DFT results

Compound  Space group  System  Method  Remark  Result  measured
ThCoGa4  Cmcm, orthorhombic  -  AM05  -  average DOS within approximately ±0.4 eV of the Fermi level 0.412 states/eV per atom  -
Fe7Co5Ni2  P2/m, monoclinic  ε = +2% along [001], all other strain components zero  PBEsol  -  average DOS within approximately ±0.4 eV of the Fermi level 0.887 states/eV per atom; spin polarization near E_F -64.13 %; largest local spin magnetic moment μ_spin 2.709 μB; ΔE vs. the undeformed cell 3.455 meV per atom; longitudinal stress in uniaxial tension (+) or compression (−) 5.373 GPa  -
pyrite-type osmium(IV) sulfide  -  -  PBE  doubtful  average DOS within approximately ±0.4 eV of the Fermi level 0.056 states/eV per atom  -
La3Ir2  R-3, rhombohedral  -  SCAN  -  average DOS within approximately ±0.4 eV of the Fermi level 0.763 states/eV per atom  -
Ti3AlC2  P63/mmc  -  r2SCAN+rVV10  -  average DOS within approximately ±0.4 eV of the Fermi level 0.297 states/eV per atom  -
IrNi7Si8  Cm, monoclinic  at p = 2 GPa  r2SCAN  -  average DOS within approximately ±0.4 eV of the Fermi level 0.244 states/eV per atom  -
Zr3VTi4Si8  Pmm2, orthorhombic  -  PBE  -  average DOS within approximately ±0.4 eV of the Fermi level 0.582 states/eV per atom  -
LuBa2Cu3O6  P4/mmm, tetragonal  -  r2SCAN  doubtful: the average over energy may be far from the value at the Fermi level itself, and can even change the other way  average DOS within approximately ±0.4 eV of the Fermi level 0.360 states/eV per atom  -
ordered TiSi0.625Ge0.375  C2/m, monoclinic  (100) plane strained biaxially by -3%  r2SCAN  doubtful: the average over energy may be far from the value at the Fermi level itself, and can even change the other way  average DOS within approximately ±0.4 eV of the Fermi level 0.500 states/eV per atom  -
InGaTeSe  P2/m  at 2 GPa  r2SCAN  -  average DOS within approximately ±0.4 eV of the Fermi level 0.347 states/eV per atom  -
romarchite (tin(II) oxide)  -  -  PBE+D3  -  average DOS within approximately ±0.4 eV of the Fermi level 0.047 states/eV per atom  -
CrGa4  Im-3m  -  PBE  -  average DOS within approximately ±0.4 eV of the Fermi level 0.138 states/eV per atom  -
NbWS2Se2  Pm  +0.75% uniaxial strain along [010]  GFN1-xTB (tight binding)  -  average DOS within approximately ±0.4 eV of the Fermi level 0.520 states/eV per atom  -
Mo5B2Si  I4/mcm, tetragonal  (001) plane strained biaxially by -1.2%  r2SCAN+SOC  -  average DOS within approximately ±0.4 eV of the Fermi level 0.572 states/eV per atom  -
Ta4RuS8  P-3m1, trigonal  (0001) plane strained biaxially by +3%  LDA+SOC  -  average DOS within approximately ±0.4 eV of the Fermi level 0.484 states/eV per atom  -
Ti3Pt2CuAl6  Imm2, orthorhombic  under biaxial strain of +3% in the (010) plane, other dimensions fixed  LDA  -  average DOS within approximately ±0.4 eV of the Fermi level 0.557 states/eV per atom; ΔE vs. the undeformed cell 25.26 meV per atom; direction-averaged in-plane stress σ_ip (positive for tension) 8.701 GPa  -
NbMo3S6Se2  P3m1, trigonal  -  LDA  -  average DOS within approximately ±0.4 eV of the Fermi level 0.193 states/eV per atom  -
InAgSe  Pmmm, orthorhombic  at p = 15 GPa  PBEsol  -  average DOS within approximately ±0.4 eV of the Fermi level 0.382 states/eV per atom  -
Cd3Ge2MgO6  P4mm, tetragonal  with the lattice vectors of Cd3Sn2MgO6  rVV10  doubtful  average DOS within approximately ±0.4 eV of the Fermi level 0.113 states/eV per atom  -
Re4S2SeTe5  Pm, monoclinic  -  LDA (VWN)  -  average DOS within approximately ±0.4 eV of the Fermi level 0.312 states/eV per atom  -
TiFe2  C2/m, monoclinic  -  PBEsol  not the ground state  average DOS within approximately ±0.4 eV of the Fermi level 1.526 states/eV per atom; largest local spin magnetic moment μ_spin 1.380 μB  TiFe2 (P63/mmc): ordered moment = 1.4 μB (for Fe, the largest, on the 6h site, at 4 K)
ZrMo3S8  Pmm2, orthorhombic  (010) plane strained biaxially by +1.2%  PBE+D3(BJ)  doubtful: the average over energy may be far from the value at the Fermi level itself, and can even change the other way  average DOS within approximately ±0.4 eV of the Fermi level 0.306 states/eV per atom  -
TaMo3As4  Pmm2, orthorhombic  -  PBE  -  average DOS within approximately ±0.4 eV of the Fermi level 0.508 states/eV per atom  -
ordered Nb0.75Ta0.25O2  Cmmm, orthorhombic  -  PBEsol  -  average DOS within approximately ±0.4 eV of the Fermi level 0.474 states/eV per atom  -
NbSi5C6  P3m1, trigonal  -  GFN1-xTB (tight binding)  -  average DOS within approximately ±0.4 eV of the Fermi level 0.297 states/eV per atom; Voigt–Reuss–Hill shear modulus 99.67 GPa; Hill Young's modulus E_H 252.8 GPa; C11 346.4 GPa; C12 120.3 GPa; C13 83.77 GPa  -
TaNbV2N4  Pm  +0.75% uniaxial strain along [100]  LDA  -  average DOS within approximately ±0.4 eV of the Fermi level 0.178 states/eV per atom  -
IrPt4Al7  P2/m, monoclinic  at p = 16 GPa  r2SCAN  -  average DOS within approximately ±0.4 eV of the Fermi level 0.279 states/eV per atom  -
W3MoS4Te4  Pm, monoclinic  +2% strain applied along the [010] axis  PBEsol  -  average DOS within approximately ±0.4 eV of the Fermi level 0.320 states/eV per atom  -
MgCr4O8  F-43m  no spin  revPBE  doubtful  average DOS within approximately ±0.4 eV of the Fermi level 0.561 states/eV per atom  -
spinel CuCrTiS4  Imma, orthorhombic  -  PBEsol  -  average DOS within approximately ±0.4 eV of the Fermi level 0.322 states/eV per atom; spin polarization near E_F 30.52 %; largest local spin magnetic moment μ_spin 2.660 μB  -
Hf2WVO8  C2/m  -  PBE  -  average DOS within approximately ±0.4 eV of the Fermi level 0.444 states/eV per atom; spin polarization near E_F 66.23 %; largest local spin magnetic moment μ_spin 2.104 μB  -
Hf4VN3  P63/mmc, hexagonal  with the lattice vectors of Hf4AlN3  PBEsol  -  average DOS within approximately ±0.4 eV of the Fermi level 0.544 states/eV per atom; spin polarization near E_F 21.58 %; largest local spin magnetic moment μ_spin 1.263 μB  -